Relaxed structures from a DFT study of Ir on Hf's site in HfO2 (P21/c)

They can include metastable forms and reference structures, such as a clean host or a free molecule. Learned potentials proposed many of the starting structures, and made any amorphous part.

A periodic cell (Hf23IrO48, charge -5), relaxed in r2SCAN with forces of up to 0.35 eV/Å left:
72
Lattice="5.9776 -5.1817 -5.2301 5.9776 5.1817 -5.2301 3.3847 0 10.4407" pbc="T T T"
O 8.389 0.791 -7.011
Hf 10.244 -0.216 -6.759
Hf 7.296 2.405 -6.309
O 9.005 -1.707 -6.074
O 10.811 1.189 -5.256
O 6.146 3.817 -5.269
O 6.278 -1.274 -5.134
O 11.332 -1.315 -5.066
O 8.125 -3.574 -4.773
O 8.039 1.721 -4.443
Hf 4.748 -2.476 -4.125
Hf 9.637 -2.46 -4.137
Hf 9.802 2.794 -4.149
Hf 6.873 0.205 -3.725
Hf 11.995 0.209 -3.741
O 8.627 -0.811 -3.456
Ir 7.607 -4.026 -2.95
O 5.313 1.304 -2.784
O 10.404 1.343 -2.701
O 4.92 -3.694 -2.539
O 5.803 -1.268 -2.529
O 10.9 -1.296 -2.468
O 5.639 3.723 -2.434
O 2.549 0.875 -1.954
O 7.6 0.845 -1.815
O 12.701 0.814 -1.799
Hf 4.231 -0.234 -1.584
Hf 9.337 -0.218 -1.535
Hf 14.487 -0.215 -1.526
Hf 6.426 -2.835 -1.092
Hf 6.417 2.385 -1.101
O 7.295 -4.667 -1.022
O 3.065 -1.747 -0.862
O 8.23 3.31 -0.851
O 8.146 -1.673 -0.755
O 4.884 1.232 -0.172
O 9.993 1.239 -0.119
O 10.483 -1.25 0.106
O 5.341 -1.232 0.078
O 7.196 1.728 0.812
O 12.292 1.73 0.781
O 7.08 -3.266 1.036
Hf 8.922 2.813 1.044
Hf 8.885 -2.369 1.066
Hf 6.037 0.2 1.504
Hf 11.137 0.229 1.517
O 12.819 -0.855 1.749
O 2.731 -1.021 1.827
O 7.805 -0.785 1.782
O 7.762 4.335 1.758
O 9.586 -3.881 2.393
O 4.646 1.361 2.444
O 9.544 1.368 2.477
O 5.068 -1.338 2.713
O 10.027 -1.347 2.675
O 10.086 3.866 2.658
O 6.821 0.873 3.434
Hf 3.215 -0.201 3.599
Hf 8.493 -0.229 3.701
Hf 10.684 -2.85 4.028
Hf 5.603 -2.801 4.108
Hf 5.592 2.377 4.101
O 7.31 -1.714 4.377
O 7.242 3.504 4.383
O 9.006 -3.803 4.906
O 9.119 1.213 5.095
O 4.029 1.277 5.055
O 4.53 -1.289 5.327
O 6.359 1.731 5.978
Hf 8.097 2.873 6.29
Hf 5.192 0.201 6.649
O 6.899 -0.896 6.947

A periodic cell (Hf23IrO48, charge -4, atomic moments summing to 0.9 μB), relaxed in r2SCAN with forces of up to 0.29 eV/Å left:
72
Lattice="5.9776 -5.1817 -5.2301 5.9776 5.1817 -5.2301 3.3847 0 10.4407" pbc="T T T"
O 8.384 0.794 -7.011
Hf 10.238 -0.204 -6.781
Hf 7.288 2.403 -6.307
O 9.024 -1.7 -6.079
O 10.812 1.202 -5.254
O 6.145 3.818 -5.263
O 6.27 -1.27 -5.137
O 11.351 -1.296 -5.082
O 8.141 -3.45 -4.692
O 8.033 1.725 -4.425
Hf 9.766 -2.382 -4.176
Hf 4.739 -2.474 -4.131
Hf 9.774 2.802 -4.139
Hf 6.869 0.195 -3.73
Hf 12.008 0.23 -3.73
O 8.623 -0.849 -3.449
Ir 7.561 -4.109 -2.99
O 5.317 1.29 -2.785
O 10.402 1.339 -2.701
O 4.906 -3.686 -2.536
O 5.812 -1.286 -2.527
O 10.903 -1.308 -2.497
O 5.639 3.714 -2.437
O 2.537 0.869 -1.908
O 7.605 0.827 -1.814
O 12.708 0.823 -1.804
Hf 4.229 -0.24 -1.58
Hf 9.338 -0.225 -1.536
Hf 14.495 -0.215 -1.524
O 7.312 -4.68 -1.081
Hf 6.402 -2.839 -1.088
Hf 6.434 2.368 -1.123
O 8.243 3.302 -0.857
O 3.055 -1.74 -0.837
O 8.153 -1.719 -0.791
O 4.894 1.24 -0.177
O 9.99 1.237 -0.116
O 10.477 -1.253 0.094
O 5.338 -1.241 0.083
O 7.185 1.735 0.812
O 12.287 1.732 0.781
O 7.093 -3.282 0.997
Hf 8.892 -2.371 1.06
Hf 8.918 2.805 1.056
Hf 6.032 0.202 1.504
Hf 11.132 0.229 1.517
O 12.819 -0.851 1.743
O 7.795 -0.794 1.768
O 7.764 4.339 1.754
O 2.718 -0.972 1.859
O 9.588 -3.873 2.396
O 4.606 1.364 2.436
O 9.533 1.362 2.48
O 5.045 -1.338 2.724
O 10.027 -1.346 2.678
O 10.084 3.86 2.661
O 6.802 0.867 3.425
Hf 3.276 -0.24 3.649
Hf 8.484 -0.228 3.695
Hf 10.683 -2.83 4.036
Hf 5.601 -2.809 4.117
Hf 5.597 2.375 4.104
O 7.303 -1.713 4.38
O 7.24 3.502 4.378
O 9.029 -3.804 4.915
O 4.022 1.271 5.048
O 9.115 1.211 5.093
O 4.519 -1.273 5.324
O 6.349 1.731 5.986
Hf 8.094 2.868 6.288
Hf 5.192 0.203 6.671
O 6.897 -0.894 6.963

A periodic cell (Hf23IrO48, charge -5), relaxed in r2SCAN with forces of up to 0.30 eV/Å left:
72
Lattice="5.9776 -5.1817 -5.2301 5.9776 5.1817 -5.2301 3.3847 0 10.4407" pbc="T T T"
O 8.476 0.86 -7.035
Hf 10.252 -0.241 -6.719
Hf 7.336 -2.9 -6.295
Hf 7.299 2.412 -6.285
O 8.945 -1.659 -5.976
O 10.75 1.262 -5.271
O 6.115 3.807 -5.242
O 11.284 -1.3 -5.059
O 6.244 -1.221 -5.144
O 8.027 1.71 -4.421
Hf 4.758 -2.422 -4.13
Hf 9.708 -2.407 -4.15
Hf 9.795 2.824 -4.094
Hf 12.089 0.269 -3.831
Hf 6.868 0.201 -3.711
Ir 7.026 -3.879 -3.525
O 8.609 -0.847 -3.418
O 5.322 1.287 -2.794
O 10.402 1.312 -2.71
O 5.158 -3.82 -2.562
O 10.9 -1.363 -2.488
O 5.768 -1.257 -2.483
O 5.628 3.689 -2.401
O 2.569 0.939 -2.015
O 7.628 0.829 -1.791
O 12.712 0.817 -1.829
Hf 14.447 -0.251 -1.527
Hf 4.207 -0.201 -1.547
Hf 9.378 -0.236 -1.543
Hf 6.421 -2.83 -1.083
Hf 6.49 2.376 -1.093
O 8.205 -1.796 -0.829
O 3.035 -1.697 -0.801
O 8.245 3.392 -0.829
O 7.109 -4.717 -0.668
O 4.996 1.245 -0.169
O 10.012 1.227 -0.123
O 10.484 -1.264 0.117
O 5.342 -1.237 0.067
O 2.537 1.305 0.394
O 12.365 1.667 0.767
O 7.212 1.764 0.839
Hf 8.961 2.825 1.032
O 7.053 -3.129 1.098
Hf 8.905 -2.368 1.11
Hf 6.01 0.195 1.516
Hf 11.165 0.232 1.523
O 7.843 -0.717 1.727
O 12.806 -0.909 1.809
O 7.785 4.33 1.77
O 2.637 -1.029 1.907
O 9.576 -3.883 2.431
O 4.423 1.301 2.475
O 9.587 1.364 2.486
O 5.129 -1.391 2.63
O 10.044 -1.369 2.72
O 10.076 3.869 2.695
O 6.764 0.869 3.393
Hf 2.772 0.079 3.493
Hf 8.496 -0.216 3.676
Hf 5.591 -2.78 4.088
Hf 5.542 2.334 4.112
O 7.334 -1.717 4.372
O 7.201 3.48 4.397
O 9.04 -3.853 4.944
O 3.944 1.24 5.069
O 9.107 1.224 5.077
O 4.629 -1.373 5.391
O 6.336 1.683 5.94
Hf 8.075 2.841 6.297
Hf 5.16 0.178 6.652
O 6.885 -0.911 6.998

A periodic cell (Hf47IrO96, charge -5), relaxed in r2SCAN with forces of up to 0.22 eV/Å left:
144
Lattice="-4.249 10.3634 -5.2171 -4.249 -10.3634 -5.2171 -6.8419 0 10.4537" pbc="T T T"
Ir -6.891 1.14 -8.155
O -8.831 -1.488 -7.65
O -6.859 -4.346 -7.042
Hf -10.174 -0.196 -6.761
Hf -8.024 -2.811 -6.325
Hf -8.044 2.378 -6.277
O -7.243 0.507 -6.224
O -6.24 -1.877 -6.045
O -6.334 3.529 -5.936
O -4.625 -8.98 -5.51
O -4.475 -3.956 -5.336
O -4.487 1.268 -5.331
O -4.495 6.387 -5.339
O -9.675 1.245 -5.214
O -9.117 -1.287 -5.07
O -7.293 -3.47 -4.386
O -7.294 6.92 -4.405
O -7.393 1.929 -4.162
Hf -5.492 -7.643 -4.11
Hf -10.675 -2.376 -4.148
Hf -5.56 -2.377 -4.146
Hf -5.584 2.808 -4.105
Hf -5.522 8.04 -4.128
Hf -8.436 -4.987 -3.7
Hf -3.353 -4.977 -3.702
Hf -3.359 0.2 -3.705
Hf -8.434 0.252 -3.739
Hf -8.451 5.413 -3.692
Hf -3.349 5.38 -3.724
O -6.722 -0.843 -3.453
O -6.748 -6.079 -3.417
O -11.84 -0.881 -3.437
O -6.716 4.383 -3.407
O -4.904 6.441 -2.755
O -10.025 -3.86 -2.742
O -4.921 -3.828 -2.731
O -10.038 1.336 -2.68
O -4.933 1.31 -2.724
O -5.297 -8.864 -2.523
O -4.428 -6.418 -2.502
O -9.547 -1.341 -2.491
O -4.448 -1.33 -2.478
O -9.551 3.843 -2.474
O -4.441 3.807 -2.487
O -12.802 0.874 -1.904
O -7.725 -4.329 -1.806
O -2.594 -4.281 -1.814
O -7.755 0.803 -1.757
O -2.622 0.869 -1.828
O -7.721 6.035 -1.784
Hf -5.997 -5.413 -1.537
Hf -11.118 -0.227 -1.523
Hf -6.014 -0.218 -1.527
Hf -5.99 4.96 -1.531
Hf -8.9 -2.818 -1.099
Hf -3.774 -2.799 -1.083
Hf -8.921 2.351 -1.061
Hf -3.756 2.357 -1.079
Hf -8.877 7.544 -1.07
O -7.187 -6.905 -0.803
O -12.265 -1.754 -0.838
O -7.166 -1.76 -0.832
O -2.16 -1.643 -0.785
O -7.175 3.433 -0.828
O -2.103 3.501 -0.797
O -7.189 8.63 -0.795
O -10.415 -3.985 -0.146
O -5.351 -3.908 -0.127
O -10.461 1.211 -0.097
O -5.358 1.253 -0.133
O -10.466 6.418 -0.104
O -5.343 6.424 -0.132
O -9.975 -6.463 0.117
O -4.922 -6.385 0.133
O -9.95 -1.29 0.11
O -4.893 -1.246 0.121
O -9.972 3.897 0.138
O -4.875 3.922 0.114
O -13.207 1.611 0.491
O -8.158 -8.619 0.802
O -8.143 -3.469 0.804
O -8.13 1.698 0.805
O -3.061 1.725 0.804
O -8.154 6.872 0.813
Hf -6.42 -7.568 1.101
Hf -11.53 -2.397 1.091
Hf -6.417 -2.395 1.078
Hf -11.699 2.695 1.149
Hf -6.434 2.792 1.068
Hf -9.321 -4.974 1.53
Hf -9.311 0.178 1.545
Hf -4.196 0.208 1.53
Hf -9.36 5.363 1.538
O -7.616 -6.053 1.814
O -7.564 -0.884 1.792
O -2.513 -0.856 1.796
O -7.613 4.291 1.788
O -12.693 4.37 1.793
O -12.611 -1.047 1.851
O -10.892 -3.872 2.5
O -5.774 -3.856 2.49
O -10.708 1.342 2.503
O -5.788 1.331 2.468
O -10.891 6.539 2.509
O -10.429 -6.512 2.696
O -5.283 -1.37 2.716
O -5.301 3.831 2.717
O -10.376 9.044 2.678
O -10.282 -1.35 2.75
O -10.415 3.865 2.796
O -8.579 -4.301 3.416
O -8.502 0.861 3.437
O -8.576 6.023 3.403
O -3.553 0.786 3.459
Hf -12.149 -0.194 3.629
Hf -11.989 -5.421 3.714
Hf -6.879 -5.432 3.729
Hf -6.837 -0.238 3.685
Hf -11.983 4.946 3.725
Hf -6.872 4.952 3.678
Hf -9.802 -8.034 4.068
Hf -9.773 -2.787 4.143
Hf -9.762 2.338 4.136
Hf -4.626 2.353 4.121
Hf -9.78 7.583 4.153
O -8.055 -6.892 4.396
O -8.016 -1.734 4.419
O -8.03 3.445 4.41
O -6.194 1.236 5.077
O -10.927 8.975 5.192
O -10.815 -6.44 5.329
O -5.716 -1.278 5.315
O -10.803 -1.298 5.409
O -10.816 3.895 5.365
O -9.008 -3.451 6.037
O -8.991 1.679 6.018
O -8.993 6.827 5.983
Hf -7.299 -2.372 6.312
Hf -7.295 2.795 6.287
Hf -5.058 0.205 6.706
O -8.471 -0.887 7.046
O -8.483 4.263 7.036
O -6.63 1.312 7.646
Hf -7.702 -0.223 8.958

A periodic cell (Hf47IrO96, charge -4, atomic moments summing to 0.9 μB), relaxed in r2SCAN:
144
Lattice="-4.249 10.3634 -5.2171 -4.249 -10.3634 -5.2171 -6.8419 0 10.4537" pbc="T T T"
Ir -6.931 1.076 -8.184
O -8.841 -1.486 -7.636
O -6.866 -4.34 -7.037
Hf -10.197 -0.198 -6.756
Hf -8.034 -2.815 -6.317
O -7.199 0.505 -6.288
Hf -8.079 2.37 -6.277
O -6.24 -1.879 -6.029
O -6.331 3.487 -5.971
O -4.599 -8.98 -5.489
O -4.474 -3.945 -5.329
O -4.49 1.261 -5.343
O -4.5 6.383 -5.335
O -9.665 1.243 -5.21
O -9.114 -1.276 -5.062
O -7.297 -3.468 -4.376
O -7.291 6.919 -4.404
O -7.388 1.899 -4.198
Hf -5.499 -7.64 -4.104
Hf -10.669 -2.365 -4.135
Hf -5.565 -2.386 -4.128
Hf -5.588 2.803 -4.114
Hf -5.528 8.043 -4.119
Hf -8.439 -4.986 -3.691
Hf -3.353 -4.979 -3.7
Hf -8.448 0.243 -3.715
Hf -3.352 0.206 -3.696
Hf -8.448 5.415 -3.696
Hf -3.355 5.379 -3.723
O -6.744 -6.073 -3.409
O -11.845 -0.87 -3.415
O -6.725 -0.843 -3.447
O -6.718 4.374 -3.417
O -4.907 6.441 -2.751
O -10.024 -3.855 -2.733
O -4.917 -3.837 -2.725
O -10.041 1.339 -2.674
O -4.931 1.31 -2.73
O -5.328 -8.852 -2.502
O -4.417 -6.432 -2.497
O -9.55 -1.335 -2.477
O -4.446 -1.334 -2.478
O -9.546 3.847 -2.478
O -4.444 3.809 -2.494
O -7.726 -4.328 -1.793
O -2.591 -4.287 -1.809
O -7.747 0.813 -1.759
O -12.824 0.872 -1.847
O -2.618 0.88 -1.826
O -7.721 6.042 -1.787
Hf -5.998 -5.414 -1.533
Hf -11.125 -0.22 -1.51
Hf -6.005 -0.217 -1.523
Hf -5.988 4.967 -1.533
Hf -8.901 -2.814 -1.089
Hf -3.769 -2.799 -1.076
Hf -8.901 2.353 -1.078
Hf -3.758 2.365 -1.078
Hf -8.875 7.557 -1.071
O -7.186 -6.909 -0.797
O -7.169 -1.75 -0.828
O -12.282 -1.735 -0.809
O -2.164 -1.633 -0.775
O -7.173 3.441 -0.83
O -2.103 3.503 -0.791
O -7.193 8.641 -0.779
O -10.427 -3.967 -0.135
O -5.35 -3.911 -0.121
O -10.457 1.238 -0.101
O -5.359 1.259 -0.13
O -10.458 6.431 -0.105
O -5.346 6.431 -0.126
O -9.983 -6.453 0.122
O -4.909 -6.398 0.126
O -9.969 -1.272 0.125
O -4.893 -1.243 0.123
O -9.964 3.915 0.14
O -4.877 3.928 0.117
O -13.194 1.781 0.591
O -8.163 -8.614 0.824
O -8.149 -3.455 0.807
O -8.139 1.712 0.807
O -3.061 1.725 0.806
O -8.146 6.89 0.816
Hf -6.426 -7.563 1.106
Hf -11.555 -2.38 1.104
Hf -6.422 -2.387 1.079
Hf -11.55 2.795 1.099
Hf -6.434 2.8 1.074
Hf -9.329 -4.961 1.526
Hf -9.311 0.191 1.547
Hf -4.204 0.214 1.533
Hf -9.335 5.403 1.549
O -7.61 -6.03 1.797
O -7.574 -0.876 1.797
O -2.523 -0.856 1.807
O -12.693 4.348 1.798
O -7.61 4.304 1.792
O -12.644 -1.031 1.905
O -10.898 -3.857 2.505
O -5.771 -3.848 2.486
O -5.796 1.336 2.471
O -10.737 1.358 2.493
O -10.891 6.542 2.513
O -10.423 -6.502 2.709
O -5.291 -1.362 2.72
O -5.3 3.834 2.725
O -10.382 9.051 2.687
O -10.303 -1.335 2.769
O -10.409 3.865 2.767
O -8.575 -4.288 3.408
O -8.517 0.865 3.435
O -8.573 6.038 3.41
O -3.568 0.787 3.469
Hf -11.995 -5.413 3.72
Hf -6.868 -5.401 3.701
Hf -12.093 -0.243 3.683
Hf -6.839 -0.229 3.691
Hf -11.988 4.943 3.724
Hf -6.87 4.959 3.687
Hf -9.802 -8.001 4.083
Hf -9.765 -2.794 4.148
Hf -9.761 2.343 4.134
Hf -4.63 2.355 4.13
Hf -9.793 7.591 4.164
O -8.022 -6.874 4.374
O -8.021 -1.725 4.426
O -8.038 3.452 4.412
O -6.2 1.243 5.086
O -10.93 8.979 5.205
O -10.823 -6.426 5.332
O -5.717 -1.266 5.323
O -10.822 -1.28 5.396
O -10.825 3.893 5.352
O -9.004 -3.456 6.038
O -8.998 1.684 6.015
O -9.004 6.839 5.997
Hf -7.298 -2.365 6.316
Hf -7.299 2.801 6.293
Hf -5.066 0.212 6.727
O -8.483 4.27 7.041
O -8.475 -0.886 7.055
O -6.631 1.327 7.658
Hf -7.701 -0.213 8.968

A periodic cell (Hf47IrO96, charge -5), relaxed in r2SCAN:
144
Lattice="-4.249 10.3634 -5.2171 -4.249 -10.3634 -5.2171 -6.8419 0 10.4537" pbc="T T T"
Ir -7.459 1.312 -8.732
O -8.833 -1.487 -7.631
O -6.855 -4.338 -7.034
Hf -5.745 0.084 -6.931
Hf -10.185 -0.232 -6.727
Hf -8.006 -2.807 -6.314
Hf -8.061 2.366 -6.292
O -6.268 -1.781 -6.039
O -6.299 3.415 -6.012
O -7.37 0.498 -5.849
O -4.589 -9.013 -5.486
O -4.493 -3.924 -5.34
O -9.723 1.289 -5.256
O -4.564 1.251 -5.337
O -4.5 6.39 -5.336
O -9.158 -1.283 -5.064
O -7.285 -3.459 -4.399
O -7.31 6.944 -4.394
Hf -5.547 -2.345 -4.17
Hf -5.467 -7.579 -4.11
Hf -10.689 -2.36 -4.122
O -7.466 2.08 -4.067
Hf -5.604 2.811 -4.086
Hf -5.525 8.042 -4.123
Hf -8.374 0.282 -3.814
Hf -8.446 -4.963 -3.697
Hf -3.356 -4.951 -3.696
Hf -3.382 0.187 -3.714
Hf -8.455 5.418 -3.69
Hf -3.349 5.388 -3.716
O -6.755 -6.056 -3.407
O -11.87 -0.879 -3.422
O -6.714 -0.844 -3.427
O -6.677 4.455 -3.446
O -10.047 -3.849 -2.731
O -4.916 -3.804 -2.727
O -4.937 1.322 -2.723
O -10.035 1.351 -2.709
O -4.896 6.457 -2.749
O -5.075 -8.978 -2.55
O -4.465 -6.398 -2.479
O -9.566 -1.326 -2.491
O -4.449 -1.313 -2.462
O -4.441 3.815 -2.481
O -9.552 3.874 -2.476
O -12.783 0.94 -1.974
O -7.739 -4.293 -1.81
O -2.608 -4.305 -1.781
O -7.737 0.816 -1.777
O -2.618 0.869 -1.826
O -7.728 6.049 -1.783
Hf -6.015 -5.383 -1.53
Hf -11.122 -0.189 -1.525
Hf -6.015 -0.217 -1.512
Hf -5.979 4.99 -1.532
Hf -8.93 -2.796 -1.093
Hf -3.789 -2.793 -1.071
Hf -8.873 2.352 -1.106
Hf -3.745 2.363 -1.072
Hf -8.896 7.56 -1.073
O -7.204 -6.868 -0.797
O -12.295 -1.709 -0.808
O -7.184 -1.743 -0.814
O -2.161 -1.659 -0.793
O -7.154 3.457 -0.837
O -2.079 3.489 -0.787
O -7.215 8.647 -0.785
O -10.448 -3.955 -0.126
O -5.367 -3.904 -0.11
O -10.363 1.25 -0.129
O -5.338 1.265 -0.119
O -10.474 6.434 -0.108
O -5.349 6.438 -0.125
O -10.003 -6.451 0.125
O -4.908 -6.388 0.115
O -9.987 -1.254 0.092
O -4.897 -1.242 0.132
O -10.005 3.912 0.139
O -4.863 3.934 0.12
O -12.825 1.329 0.418
O -8.166 -8.619 0.769
O -8.16 -3.461 0.808
O -8.123 1.725 0.808
O -3.022 1.721 0.814
O -8.171 6.887 0.814
Hf -6.425 -7.563 1.097
Hf -6.445 -2.373 1.085
Hf -11.557 -2.34 1.127
Hf -11.628 2.77 1.097
Hf -6.437 2.808 1.074
Hf -9.345 -4.964 1.541
Hf -9.365 0.194 1.543
Hf -4.186 0.227 1.532
Hf -9.354 5.386 1.542
O -7.633 -6.059 1.834
O -2.513 -0.862 1.81
O -7.586 -0.84 1.777
O -7.619 4.309 1.794
O -12.707 4.357 1.822
O -12.702 -1.018 1.911
O -10.925 -3.88 2.5
O -5.788 -3.84 2.498
O -10.923 1.319 2.512
O -5.78 1.344 2.479
O -10.904 6.524 2.51
O -10.234 -1.401 2.647
O -10.411 -6.545 2.724
O -5.307 -1.341 2.725
O -5.314 3.852 2.728
O -10.384 9.035 2.678
O -10.416 3.838 2.772
O -8.591 -4.279 3.413
O -3.495 0.849 3.427
O -8.58 0.879 3.406
O -8.593 6.035 3.413
Hf -11.968 -5.415 3.713
Hf -6.897 -5.398 3.715
Hf -6.873 -0.218 3.674
Hf -11.99 4.943 3.724
Hf -6.893 4.953 3.701
Hf -9.809 -2.743 4.128
Hf -9.819 2.325 4.15
Hf -4.632 2.371 4.118
Hf -9.751 -8.068 4.169
Hf -9.782 7.593 4.164
O -8.033 -1.714 4.414
O -8.067 3.442 4.418
O -8.107 -6.834 4.466
O -6.22 1.25 5.07
O -10.939 8.983 5.195
O -10.836 -6.379 5.319
O -5.737 -1.264 5.307
O -10.746 -1.34 5.449
O -10.839 3.9 5.364
O -8.998 -3.47 6.035
O -9.032 1.681 6.013
O -9.005 6.851 6.004
Hf -7.31 -2.372 6.305
Hf -7.309 2.79 6.304
Hf -5.079 0.224 6.698
O -8.475 -0.883 7.043
O -8.485 4.264 7.041
O -6.643 1.303 7.665
Hf -7.715 -0.24 8.937

A periodic cell (Hf23IrO48, charge -5), relaxed in r2SCAN with forces of up to 0.30 eV/Å left:
72
Lattice="5.9776 -5.1817 -5.2301 5.9776 5.1817 -5.2301 3.3847 0 10.4407" pbc="T T T"
Ir 12.783 -0.07 -7.527
O 8.376 0.826 -7.017
Hf 10.24 -0.158 -6.777
Hf 7.327 -2.869 -6.283
Hf 7.287 2.422 -6.309
O 9.009 -1.681 -6.067
O 6.099 3.822 -5.289
O 10.759 1.226 -5.228
O 6.225 -1.238 -5.148
O 11.304 -1.335 -5.035
O 8.051 -3.421 -4.559
O 7.998 1.78 -4.417
Hf 9.652 -2.417 -4.177
Hf 9.762 2.841 -4.156
Hf 6.838 0.229 -3.733
Hf 11.948 0.203 -3.745
O 8.58 -0.835 -3.429
O 5.244 1.224 -2.851
O 10.383 1.366 -2.706
O 4.822 -3.549 -2.558
O 5.869 -1.308 -2.542
O 10.856 -1.299 -2.47
O 5.518 3.568 -2.513
O 8.068 -3.73 -1.961
O 2.54 0.866 -1.882
O 12.701 0.873 -1.867
O 7.587 0.917 -1.847
Hf 4.27 -0.23 -1.583
Hf 9.289 -0.202 -1.531
Hf 14.467 -0.19 -1.539
Hf 6.414 -2.911 -1.162
Hf 6.523 2.502 -1.07
O 3.046 -1.724 -0.854
O 8.418 3.246 -0.815
O 8.094 -1.572 -0.722
O 4.917 1.238 -0.185
O 9.994 1.205 -0.101
O 5.355 -1.273 0.071
O 10.465 -1.283 0.111
O 7.173 -3.472 0.771
O 7.21 1.738 0.822
O 12.254 1.729 0.756
Hf 8.894 -2.373 1.044
Hf 8.949 2.809 1.091
Hf 6.012 0.213 1.466
Hf 11.123 0.207 1.524
O 12.814 -0.836 1.716
O 7.735 4.318 1.747
O 7.726 -0.875 1.798
O 2.795 -0.82 1.753
O 9.566 -3.89 2.411
O 4.555 1.352 2.426
O 9.521 1.346 2.479
O 10.009 -1.358 2.685
O 5.037 -1.327 2.705
O 10.076 3.862 2.66
O 6.784 0.885 3.388
Hf 3.31 -0.201 3.609
Hf 8.471 -0.245 3.675
Hf 5.555 -2.802 4.112
Hf 5.555 2.371 4.077
O 7.19 3.515 4.346
O 7.251 -1.688 4.374
O 8.959 -3.805 4.921
O 9.101 1.224 5.056
O 4.031 1.263 5.082
O 4.563 -1.255 5.335
O 6.325 1.716 5.953
Hf 8.03 2.819 6.209
Hf 8.068 -2.432 6.266
Hf 5.176 0.213 6.695
O 6.882 -0.881 6.972

A periodic cell (Hf23IrO48, charge -5), relaxed in r2SCAN with forces of up to 0.43 eV/Å left:
72
Lattice="5.9776 -5.1817 -5.2301 5.9776 5.1817 -5.2301 3.3847 0 10.4407" pbc="T T T"
O 8.49 0.854 -7.102
Hf 10.36 -0.221 -6.875
Hf 7.363 -2.866 -6.368
Hf 7.322 2.376 -6.348
O 9.037 -1.634 -6.132
O 10.897 1.307 -5.329
O 6.259 -1.263 -5.185
O 11.388 -1.228 -5.163
O 6.162 3.802 -5.246
O 8.187 -3.427 -4.663
O 8.038 1.752 -4.41
Hf 9.767 -2.343 -4.27
Hf 6.893 0.161 -3.767
Hf 12.118 0.286 -3.743
O 8.602 -0.893 -3.439
Ir 6.915 -4.628 -3.015
O 5.305 1.113 -2.868
O 10.345 1.334 -2.766
O 5.065 -3.757 -2.74
O 5.827 -1.373 -2.579
O 10.922 -1.308 -2.571
O 5.495 3.423 -2.458
O 2.561 0.853 -1.937
O 7.612 0.795 -1.817
Hf 4.254 -0.265 -1.615
Hf 9.381 -0.249 -1.552
O 12.605 0.59 -1.642
Hf 6.449 -2.945 -1.232
Hf 6.454 2.306 -1.11
O 8.138 -1.809 -0.844
O 3.043 -1.718 -0.811
O 8.157 3.397 -0.847
O 4.894 1.245 -0.202
O 9.979 1.251 -0.186
O 7.64 -4.233 -0.035
O 10.472 -1.263 0.036
O 5.327 -1.219 0.067
O 12.277 1.758 0.697
O 7.154 1.761 0.819
Hf 8.946 2.793 1.034
Hf 8.666 -2.533 1.065
Hf 3.762 -2.277 1.114
Hf 11.165 0.207 1.427
Hf 5.974 0.21 1.508
O 12.871 -0.842 1.643
O 7.821 -0.695 1.645
O 6.825 -2.968 1.832
O 7.772 4.265 1.823
O 2.577 -0.719 1.853
O 9.562 -3.962 2.377
O 9.577 1.333 2.428
O 4.428 1.393 2.437
O 10.009 -1.402 2.643
O 4.859 -1.267 2.698
O 10.103 3.811 2.662
O 6.751 0.841 3.367
Hf 8.51 -0.223 3.576
Hf 3.024 -0.061 3.731
Hf 8.502 4.909 3.73
Hf 5.654 -2.82 3.934
Hf 5.562 2.378 4.063
O 7.301 -1.675 4.312
O 7.295 3.359 4.339
O 9.018 -3.813 4.881
O 9.161 1.19 5.014
O 4.101 1.278 5.041
O 4.481 -1.279 5.308
O 6.362 1.668 5.954
Hf 8.093 -2.417 6.178
Hf 8.073 2.749 6.223
Hf 5.161 0.179 6.639
O 6.869 -0.946 6.964

A periodic cell (Hf23IrO48, charge -4, net moment 1 μB), relaxed in HSE06 with forces of up to 0.13 eV/Å left:
72
Lattice="5.9776 -5.1817 -5.2301 5.9776 5.1817 -5.2301 3.3847 0 10.4407" pbc="T T T"
O 8.384 0.788 -7.012
Hf 10.24 -0.204 -6.782
Hf 7.293 2.402 -6.309
O 9.027 -1.702 -6.075
O 10.819 1.201 -5.254
O 6.148 3.821 -5.265
O 6.269 -1.267 -5.139
O 11.353 -1.297 -5.085
O 8.141 -3.462 -4.67
O 8.036 1.722 -4.429
Hf 9.765 -2.38 -4.173
Hf 4.745 -2.472 -4.13
Hf 9.776 2.802 -4.139
Hf 6.872 0.194 -3.73
Hf 12.01 0.23 -3.728
O 8.626 -0.846 -3.448
Ir 7.541 -4.131 -3
O 5.319 1.293 -2.783
O 10.406 1.34 -2.699
O 4.908 -3.682 -2.53
O 5.81 -1.281 -2.525
O 10.903 -1.311 -2.5
O 5.641 3.715 -2.444
O 2.535 0.869 -1.906
O 7.606 0.83 -1.816
O 12.71 0.824 -1.805
Hf 4.229 -0.236 -1.578
Hf 9.338 -0.224 -1.538
Hf 14.496 -0.214 -1.526
O 7.306 -4.673 -1.107
Hf 6.401 -2.83 -1.091
Hf 6.434 2.37 -1.125
O 8.245 3.301 -0.855
O 3.058 -1.741 -0.836
O 8.155 -1.718 -0.791
O 4.894 1.243 -0.173
O 9.992 1.237 -0.115
O 10.475 -1.254 0.091
O 5.336 -1.236 0.084
O 7.182 1.738 0.812
O 12.289 1.734 0.782
O 7.089 -3.28 0.993
Hf 8.893 -2.373 1.059
Hf 8.917 2.803 1.057
Hf 6.031 0.202 1.504
Hf 11.132 0.228 1.517
O 12.822 -0.85 1.743
O 7.797 -0.794 1.769
O 7.767 4.341 1.752
O 2.707 -0.987 1.86
O 9.59 -3.873 2.402
O 4.596 1.363 2.44
O 9.536 1.361 2.481
O 5.039 -1.335 2.723
O 10.028 -1.348 2.677
O 10.083 3.859 2.66
O 6.801 0.868 3.423
Hf 3.267 -0.241 3.64
Hf 8.487 -0.226 3.696
Hf 10.685 -2.831 4.05
Hf 5.602 -2.808 4.118
Hf 5.595 2.374 4.106
O 7.304 -1.712 4.382
O 7.243 3.503 4.378
O 9.031 -3.809 4.921
O 9.12 1.215 5.094
O 4.019 1.268 5.051
O 4.512 -1.271 5.318
O 6.347 1.731 5.985
Hf 8.096 2.868 6.285
Hf 5.191 0.203 6.672
O 6.896 -0.894 6.966
